Computed values

formula, symmetry, case, functional, remark, highest Γ-point phonon frequency [cm^-1], expt.
chalcopyrite-type CuPN₂, -, "-2.4% biaxial strain parallel to (110), zero out-of-plane strain", r2SCAN, without LO-TO splitting, 1066, -
Ag₂NiAl₃, No. 123, -, HSE12s, without LO-TO splitting, 332, -
SrNi₂Si₂N, No. 139, -, r2SCAN, without LO-TO splitting, 941, -
ZnMoO₄ (zinc molybdenum oxide), No. 15, -, PET-OMat-S (machine-learned potential), without LO-TO splitting, 814, "ZnMoO4 (P2/c): highest zone-centre phonon 878 cm⁻¹ (powder, FT-Raman)"
Y₂ZnGe₃, No. 187, -, PET-OMAD-S (machine-learned potential), without LO-TO splitting, 258, -
Ba2MgSeO6, Fm-3m, -, PBEsol, without LO-TO splitting, 664, -
Ag4AuSn, C2, -, r2SCAN, without LO-TO splitting, 152, -
Cs₂BiOF₅, No. 107, -, MACE-MPA-0 (machine-learned potential), doubtful: it relaxed to a cell whose proportions differ from the given one's by over 8%; without LO-TO splitting, 619, -
ordered Zr₀.₅Ti₀.₅Te₂, No. 12, -, LDA, without LO-TO splitting, 253, -
VF₅ (vanadium(V) fluoride), No. 9, at 2 GPa, r2SCAN+D3(BJ), without LO-TO splitting, 847, -
ordered Nb₀.₁₂₅Ta₀.₈₇₅, No. 123, -, PET-OMat-S (machine-learned potential), without LO-TO splitting, 182, -
MoS₃ (molybdenum(VI) sulfide), No. 74, -, PET-MAD-S 1.6 (machine-learned potential), without LO-TO splitting, 466, -